DFT results

Compound; Space group; Functional; Calculated bandgap energy [eV]; measured
Li2Mg3S4; R-3m; HSE; 4.30; -
calcite-type AlBO3; R-3c; GW (G0W0 from r2SCAN); 9.43; -
RhYGe; Pnma; r²SCAN; 0.00; -
TlCuBrCl2; I4/mcm; r2SCAN+rVV10; 0.00; -
TiLaNaO₄; P4/nmm; HSE; 4.28; -
CsAuI₄O₁₂; C2; HSE; 3.70; band gap = 2.6 eV
indium oxide hydroxide; Pmn2₁; HSE; 3.53; optical gap = 3.7 eV (at an unstated temperature, by diffuse reflectance, on a powder)
Os₃Mg₈SiH₁₈; Pm3̄m; HSE; 3.15; -
Li₅TeI₃; P3̄m1; HSE; 3.35; -
Zr₂N₂ClF; P3̄m1; HSE06+D3; 2.99; -
SrPbSe2; R-3m; HSE; 2.11; -
CuRb₄Cl₅; C2/m; DD-r2SCANH with spin-orbit coupling; 7.59; -